Compound & Space group & System & observed & Theory & Remark & Calculated VBM–CBM gap [eV] \\
\hline
Ta$_3$MnRu$_2$ & - & (110)-cut slab, ca. 9 Å thick & - & PBEsol & - & 0.00 \\
Zr$_2$TiAl$_3$ & P6$_3$/mmc & - & - & BEEF-vdW & - & 0.00 \\
Cd2Zn3S2Se3 & Imm2 & (100) surface, 4.0 Å film & - & HISS & - & 3.40 \\
Cd2TaN3 & C2/m & - & - & r2SCAN & - & 1.53 \\
Hf$_3$S$_2$SeTe$_3$ & R3 & - & - & optB88-vdW & - & 0.00 \\
AgInTiS$_3$ & - & (010)-cut slab, ~8 Å thick, indexed on the ordered crystal's axes, outermost In replaced by Li & - & vdW-DF3-opt1 & doubtful: the gap is so narrow that the bands may be crossed or inverted & 0.08 \\
lithium zirconate & Cmmm & (010) surface plane, 9.5 Å thick film & bulk Li2ZrO3 (C2/c): smallest direct gap = 5.5 eV (powder, UV-vis diffuse reflectance) & HSEsol & - & 5.25 \\
Cu3Au-type TiPt$_3$ & - & - & - & HSE06 & - & 0.00 \\